DFT results

Crystal & Symmetry & Case & Functional & Remark & Result & measured \\
\hline
TaW3S6Te2 & P3m1 & +1.5% uniaxial strain along [1-100] & r2SCAN & doubtful & near-Fermi-level density of states (DOS, window half-width ≈ 0.4 eV) 0.232 states/eV per atom & - \\
MnReSb$_{2}$Yb & No. 156 & - & PBE & 4f moments left out & magnetization M 0.47 Bohr magnetons per atom & - \\
Pd & - & - & LDA & - & elastic tensor component C$_{44}$ 79.99 GPa & C44 = 71.7 GPa (at room temperature, on a single crystal) \\
CsCl-type CaCd & - & - & PBEsol & - & near-Fermi-level density of states (DOS, window half-width ≈ 0.2 eV) 0.642 states/eV per atom; average electron speed at the Fermi level 7.032 10⁵ m/s & - \\
CaGe$_{2}$Mn$_{2}$ & No. 139 & - & PBE & - & cell parameter a 3.998 angstrom; cell length c 11.00 angstrom; mass per unit volume 5.576 g/cm3; ⟨d$_{NN}$⟩ 2.575 angstrom & a = 4.17, c = 10.88 Å \\
WMo3S6Se2 & P3m1 & +1.5% biaxial strain in the (0001) plane & PBE+D3(BJ) & - & strain energy per atom 6.257 meV/atom; mean in-plane stress (negative in compression) 3.856 GPa & - \\
CsCl-type HfOs & - & -2% biaxial strain parallel to (111) & PBE & - & near-Fermi-level density of states (DOS, window half-width ≈ 0.2 eV) 0.146 states/eV per atom; strain energy per atom 17.36 meV/atom; mean in-plane stress (negative in compression) -8.272 GPa & - \\
Au$_{5}$Rb & No. 191 & - & PBEsol & - & near-Fermi-level density of states (DOS, window half-width ≈ 0.2 eV) 0.201 states/eV per atom & - \\
AsGa & - & ε_[110] = +1.5%, uniaxial & bond-order (force field) & without LO-TO splitting & ω$_{max}$(Γ) 303 cm-1 & unstrained AsGa (F-43m): highest zone-centre phonon = 268.2 cm⁻¹ (far-infrared ellipsometry) \\
Hf$_{4}$N$_{5}$Nb & No. 139 & - & PET-OMat-S (machine-learned potential) & - & bulk modulus 261 GPa & - \\
GeI2 & - & sheet & PBE & without LO-TO splitting & ω$_{max}$(Γ) 173 cm-1 & - \\
BiGaGeTe$_4$ & P2, no. 3 & on the lattice of GeBiSbTe4 & PBE & - & ⟨d$_{NN}$⟩ 2.793 angstrom; average Ga-site bond length (6 nearest neighbors) 3.077 angstrom & - \\
Si5GeN8 & Pm & - & HSE06 & - & calculated bandgap energy 5.48 eV & - \\
Cd$_{3}$HgS$_{2}$Te$_{2}$ & No. 156 & - & Stillinger-Weber (force field) & - & bulk modulus 50 GPa & - \\
Zn3AsSb & Pm-3m & - & vdW-DF-C09 & - & volume 22.0 Å3/atom & - \\
Bi$_{2}$LuN$_{3}$ & No. 71 & - & PBE & - & mass per unit volume 11.00 g/cm3; ⟨d$_{NN}$⟩ 2.446 angstrom; cell parameter a 3.538 angstrom; cell parameter along the b axis 5.030 angstrom; cell length c 10.77 angstrom; average Bi-site bond length (6 nearest neighbors) 2.569 angstrom & - \\
Ba$_{2}$O$_{6}$RuTi & No. 123 & - & r2SCAN & doubtful & spin polarization near the Fermi level -88.73 %; largest local spin magnetic moment μ$_{spin}$ 1.124 μB & - \\
AsBa$_{2}$Br$_{2}$Cs & No. 187 & +0.75% biaxial strain parallel to (0001) & PBE & doubtful & direction-averaged optical dielectric constant 4.759 & - \\
ordered SnS$_{0.5}$Te$_{0.5}$ & - & 2D form, +4% in-plane biaxial strain & PBE & without LO-TO splitting & ω$_{max}$(Γ) 282 cm-1 & - \\
MgZnGe2O6 & R3 & - & PET-OMAD-S (machine-learned potential) & - & lowest optical phonon frequency at Γ (imaginary shown as negative) 130.6 cm-1 & - \\
C$_{3}$HfMoTa & No. 164 & P$\bar{3}$m1 ordering, 33% unlike pairs & MACE-MPA-0 (machine-learned potential) & - & bulk modulus 330 GPa & - \\
AlAs$_{3}$Ga$_{2}$ & No. 156 & -2.4% biaxial strain parallel to (10$\bar{1}$0) & LDA & - & lowest optical phonon frequency at Γ (imaginary shown as negative) 51.55 cm-1 & - \\
C$_{3}$Nb$_{4}$Ta$_{2}$ & No. 164 & ε_[1$\bar{1}$00] = -1.5%, uniaxial & PBE & doubtful & near-Fermi-level density of states (DOS, window half-width ≈ 0.2 eV) 0.331 states/eV per atom & - \\
Ba$_{2}$NbO$_{6}$Ti & No. 123 & +1% biaxial strain parallel to (110) & PBEsol & - & strain component in the direction normal to (110) -0.668 % & - \\